SnNiBaTe<sub>4</sub> [I-4], +0.75% biaxial strain in the (001) plane / vdW-DF / density of states within about 0.2 eV of the Fermi level: 0.434 states/eV per atom
TaW [Cmmm], +2% uniaxial strain along [010] / EAM (force field) / energy relative to the unstrained cell: 6.005 meV/atom / uniaxial stress, positive in tension: 5.778 GPa
C40 chromium disilicide, -1.5% biaxial strain in the (0001) plane / SevenNet-0 (machine-learned potential) / volume: 11.7 Å³ per atom [experimental value: unstrained CrSi2 (P6422): volume = 12.02 Å³/atom (diffraction)]
ZnS3 [Pmm2], on the lattice of MgS3 / PBEsol (remark: doubtful) / density of states within about 0.2 eV of the Fermi level: 0.186 states/eV per atom / mean Fermi velocity: 11.80 10⁵ m/s
ordered SrTi<sub>0.5</sub>Hf<sub>0.5</sub>O<sub>3</sub> [I4/m] / PBE / formation energy: -3.25 eV per atom
KSrCO3F [P-6m2], -2% biaxial strain in the (0001) plane / PBEsol / mean electron effective mass: 0.58 electron masses
MnTlCs<sub>2</sub>Cl<sub>6</sub> [Fm-3m] / revPBE / computed band gap: 0.00 eV
FeCa<sub>2</sub>SbO<sub>6</sub> [P2<sub>1</sub>/m], at 1.5 GPa / PBE (remark: not the ground state) / density of states within about 0.4 eV of the Fermi level: 0.197 states/eV per atom / spin polarisation near the Fermi level: -48.52 % / largest spin moment on one atom: 3.738 μB
ordered In<sub>0.5</sub>Ga<sub>0.5</sub>S<sub>0.5</sub>Se<sub>0.5</sub>, two-dimensional structure / r2SCAN / hole mass (harmonic mean over directions): 2.868 m_e
CuAu-ordered Ga<sub>0.5</sub>Al<sub>0.5</sub>As / PET-OMat-S (machine-learned potential) / volume: 23.7 Å³ per atom
TeMoO<sub>6</sub> [P4/mmm] / PBE / computed band gap: 0.00 eV
gamma-lithium beryllium silicate / PBE+D3(BJ) / computed band gap: 5.84 eV
Al4Te2SeS [P3m1], at 4 GPa / PBE+D3(BJ) (remark: without LO-TO splitting) / highest zone-center phonon frequency: 484 cm⁻¹
NbO₁₀PSb₂ [Pm, No. 6] / PBEsol / volume: 13.9 Å³ per atom
rock-salt ZnO [Fm-3m] / PBE / shear modulus (Hill average): 61.70 GPa / elastic constant C44: 81.51 GPa / transverse speed of sound in a polycrystal: 3.053 km/s [experimental value: ZnO (P63mc): shear modulus = 45.5 GPa (single crystal, 298 K); ZnO (wurtzite, P63mc): transverse speed of sound = 2945 m/s]
Al<sub>2</sub>SrGe<sub>2</sub> [P-3m1], on the lattice of SrAl2Si2 / RPBE / computed band gap: 0.00 eV
Bi<sub>3</sub>Ga<sub>2</sub>In [P3m1], +1.6% biaxial strain in the (0001) plane / SevenNet-l3i5 (machine-learned potential) / volume: 36.2 Å³ per atom
Cu<sub>5</sub>VY<sub>5</sub> [Cmcm] / PBE / formation energy: -0.14 eV per atom
carbon dioxide [Fd-3m] / HSE06 / computed band gap: 6.00 eV
Al<sub>3</sub>BN<sub>4</sub> [Cmc2<sub>1</sub>] / r2SCAN0 / computed band gap: 6.11 eV
NiLi [Pm-3m] / WC / density of states within about 0.2 eV of the Fermi level: 0.869 states/eV per atom
MgZnO2 [P3m1], at 2.5 GPa / PET-OMat-S (machine-learned potential) / volume: 12.1 Å³ per atom
Fe<sub>3</sub>Ru<sub>3</sub>Lu<sub>2</sub>Si<sub>4</sub> [P2/m] / vdW-DF-cx (remark: doubtful: it includes the strain energy of another functional's geometry) / formation energy: -0.57 eV per atom
GeSi7C8 [Cm], on the lattice of SnSi7C8 / GFN1-xTB (tight binding) / hole mass (harmonic mean over directions): 1.075 m_e
PbMgNi<sub>4</sub> [P-6m2], at 10 GPa / SCAN / density of states within about 0.2 eV of the Fermi level: 0.626 states/eV per atom
Sb<sub>4</sub>Bi<sub>3</sub>Br<sub>3</sub> [C2/m] / PET-OMat-S (machine-learned potential) / lowest optical phonon at the zone centre (negative if imaginary): -50.15 cm⁻¹
mu-Fe<sub>7</sub>Nb<sub>6</sub>, +2% biaxial strain in the (0001) plane / PBEsol / net magnetic moment: 0.72 μB per atom
ordered Ta<sub>0.25</sub>Nb<sub>0.75</sub>N [C2/m], at 10 GPa / MACE-MPA-0 (machine-learned potential) / volume: 10.8 Å³ per atom
RuZrSi [P-62m] / r2SCAN / density of states within about 0.2 eV of the Fermi level: 0.421 states/eV per atom
Ta<sub>2</sub>AgLiO<sub>6</sub> [R3], -1.5% biaxial strain in the (0001) plane, other dimensions held / PBEsol / energy relative to the unstrained cell: 5.728 meV/atom / mean in-plane stress, positive in tension: -5.083 GPa
ordered Zr<sub>0.75</sub>Hf<sub>0.25</sub>O<sub>2</sub> [Amm2], +1.5% biaxial strain in the (001) plane / HSE06@PBE / computed smallest direct gap: 5.960 eV
MoVGe<sub>4</sub> [P2<sub>1</sub>/m], -3% uniaxial strain along [100] / PBEsol / lattice constant a: 6.115 Å / lattice constant b: 3.438 Å / lattice constant c: 8.573 Å / density: 8.060 g/cm³ / mean distance to the nearest neighbour: 2.549 Å / shortest distance from V to its first shell of neighbours: 2.518 Å